First-principles data

Q: What does PBEsol, from the optical spectrum give for LiMg6Ga3 in No. 186 (wavelength: 300, thickness: 10)?
A: The plasma energy of the free electrons is 3.94 eV.

Q: What does r²SCAN+rVV10, from the optical spectrum give for GaSn2Bi in I-42d?
A: The plasma energy of the free electrons is 1.54 eV.

Q: What does r²SCAN+rVV10, from the optical spectrum give for InGaHf2N2Cl2 in No. 147 (wavelength: 633, thickness: 10)?
A: The plasma energy of the free electrons is 3.59 eV.

Task: estimate the r²SCAN, from the optical spectrum result for Ta2Zn3Al14Ge in No. 166.
Answer: plasma energy of the free electrons 4.34 eV

Task: estimate the PBEsol, from the optical spectrum result for Pr2ZnGe4 in Pnma (wavelength: 633, thickness: 10).
Answer: plasma energy of the free electrons 3.05 eV

Q: What does r²SCAN, from the optical spectrum give for CoGaAl in No. 62?
A: The plasma energy of the free electrons is 3.64 eV.

Task: estimate the r²SCAN, from the optical spectrum result for Mo3O7F2 in No. 5.
Answer: plasma energy of the free electrons 4.18 eV

Q: What does r²SCAN, from the optical spectrum give for Li3CaHf8Zr4N16 in No. 139?
A: The plasma energy of the free electrons is 5.40 eV.

Task: estimate the r²SCAN, from the optical spectrum result for Cu5Al9TiS20 in No. 12.
Answer: plasma energy of the free electrons 2.10 eV

Task: estimate the r²SCAN+rVV10, from the optical spectrum result for KBa2HfTe5 in Cmcm.
Answer: plasma energy of the free electrons 3.04 eV

Task: estimate the r²SCAN, from the optical spectrum result for La2IrTe in No. 166.
Answer: plasma energy of the free electrons 3.57 eV

Q: What does r²SCAN, from the optical spectrum give for Ca3LaTa4C2N6 in No. 166?
A: The plasma energy of the free electrons is 4.15 eV.

Task: estimate the r²SCAN, from the optical spectrum result for Mg3Zr9C2N10 in Cmmm.
Answer: plasma energy of the free electrons 4.80 eV

Task: estimate the r²SCAN, from the optical spectrum result for Ba4TiTa3O12 in No. 123.
Answer: plasma energy of the free electrons 3.76 eV

Q: What does r²SCAN, from the optical spectrum give for ZrAl3C3 in No. 194?
A: The plasma energy of the free electrons is 4.25 eV.

Q: What does r²SCAN, from the optical spectrum give for HfN in No. 194?
A: The plasma energy of the free electrons is 4.19 eV.
In experiments on HfN (Fm-3m), the plasma energy is 8.01 eV (film, 295 K, Drude-Lorentz fit to published optical spectra).

Q: What does r²SCAN, from the optical spectrum give for Mg3Zr12N16 in No. 229?
A: The plasma energy of the free electrons is 5.03 eV.

Task: estimate the r²SCAN+rVV10, from the optical spectrum result for Bi7Te in No. 58 (wavelength: 633, thickness: 10).
Answer: plasma energy of the free electrons 1.33 eV

Task: estimate the r²SCAN, from the optical spectrum result for rhombohedral LaCuO3.
Answer: plasma energy of the free electrons 4.20 eV

Q: What does r²SCAN, from the optical spectrum give for Hf7C5Cl4 in P-3m1?
A: The plasma energy of the free electrons is 3.33 eV.

Q: What does r²SCAN+rVV10, from the optical spectrum give for W2Ga4Ge in No. 127?
A: The plasma energy of the free electrons is 4.18 eV.

Q: What does r²SCAN, from the optical spectrum give for La8Ti2Nb2W12O51 in P-3 (wavelength: 633, thickness: 10)?
A: The plasma energy of the free electrons is 2.60 eV.

Task: estimate the r²SCAN, from the optical spectrum result for Na2Ca2Bi3 in No. 199.
Answer: plasma energy of the free electrons 1.86 eV

Q: What does r²SCAN, from the optical spectrum give for 1T-TaS2?
A: The plasma energy of the free electrons is 4.79 eV.
Experiment gives TaS2 (P63/mmc) a plasma energy of 2.98 eV (roughly, in the basal plane, from the integrated optical conductivity, on a single crystal).

Task: estimate the r²SCAN, from the optical spectrum result for K2TlW2Mo2O12 in P-4m2.
Answer: plasma energy of the free electrons 4.71 eV

Task: estimate the r²SCAN, from the optical spectrum result for MgTi3N4 in R-3m.
Answer: plasma energy of the free electrons 3.73 eV

Task: estimate the r²SCAN, from the optical spectrum result for Mg6Ti3C2O7 in No. 164.
Answer: plasma energy of the free electrons 2.70 eV

Task: estimate the r²SCAN+rVV10, from the optical spectrum result for YZr4N4 in No. 87.
Answer: plasma energy of the free electrons 4.18 eV

Q: What does r²SCAN, from the optical spectrum give for Mg15Al2N2 in No. 156 (wavelength: 800, thickness: 10)?
A: The plasma energy of the free electrons is 4.39 eV.

Task: estimate the r²SCAN, from the optical spectrum result for Ba5Bi6O18 in No. 15.
Answer: plasma energy of the free electrons 3.17 eV

Q: What does r²SCAN, from the optical spectrum give for Li3MgHf8Zr4N16 in C2/m?
A: The plasma energy of the free electrons is 5.42 eV.

Task: estimate the r²SCAN+rVV10, from the optical spectrum result for VC in No. 194.
Answer: plasma energy of the free electrons 3.44 eV